Simulation summary

Task: estimate the r²SCAN result for the (111) surface of Pt7Ge [Fm-3m].
Answer: meta-GGA (r2SCAN) adsorption energy for *H -0.54 eV

Task: estimate the r²SCAN result for ZrAl2Ge [P4/mmm].
Answer: net magnetic moment μ 0.00 μB/atom

Task: estimate the RPBE result for a (210)-oriented AuIn surface [Pnma].
Answer: work function 4.21 eV

Task: estimate the r²SCAN result for YMoO3 [Pnma].
Answer: crystal density 6.37 g/cc, E_compound − E_competing phases 148 meV/atom and crystal binding energy relative to isolated atoms 6.46 eV atom⁻¹

Q: What does r²SCAN+D4 give for HfS3 [P21/m]?
A: The crystal density is 5.52 g/cc and the E_compound − E_competing phases is -32 meV/atom.
Experiment gives HfS3 (P21/m) a density of 5.7 g/cm³.

Task: estimate the r²SCAN+rVV10 result for a (011)-oriented PbGeS2 surface [P21/m].
Answer: surface formation energy 0.34 J m⁻²

Task: estimate the r²SCAN result for a (132)-oriented NiSi2P3 surface [Imm2] (nonmagnetic calculation).
Answer: surface formation energy 1.00 J m⁻²

Task: estimate the r²SCAN+U (on a learned potential's structures, which DFT didn't relax again where its forces were small, with any size correction from that potential's own relaxations) result for CuMnO2 [C2/m] (remark: here with no correction for the supercell's size).
Answer: 3D O vacancy migration barrier 2.16 eV

Task: estimate the r²SCAN result for a neutral vacant nitrogen site in Hf4BN2 [C2/m] (under nitrogen-rich conditions).
Answer: defect formation enthalpy ΔHf 4.23 eV

Q: What does RPBE give for a (31-1)-oriented Hf2Mo2C3 surface [C2/m]?
A: The RPBE adsorption energy of O is -1.553 eV.

Q: What does HSE give for Sb2(TeO3)3 [P21/c]?
A: The theoretical bandgap energy is 4.16 eV.

Task: estimate the HSE result for GeVF5 [C2/c].
Answer: theoretical bandgap energy 3.09 eV

Q: What does r²SCAN give for CdZnSi2P4 [I-4]?
A: The crystal density is 3.70 g/cc, the E_compound − E_competing phases is 14 meV/atom and the crystal binding energy relative to isolated atoms is 3.51 eV atom⁻¹.

Task: estimate the r²SCAN+rVV10 result for Li2WO3(TeO3) [P21/c].
Answer: cell volume per atom 11.9 Å^3/atom
Measurements on it find a volume of 12.21 Å³/atom (293 K, diffraction).

Q: What does HSE06, as a correction to r²SCAN give for a (210)-oriented MgGa2SiN4 surface [Pmn21]?
A: The HSE06 ionisation potential (IP) is 6.60 eV and the HSE06 electron affinity is 2.16 eV.

Task: estimate the r²SCAN result for Y5Re2O12 [C2/m].
Answer: E_form -3.18 eV atom⁻¹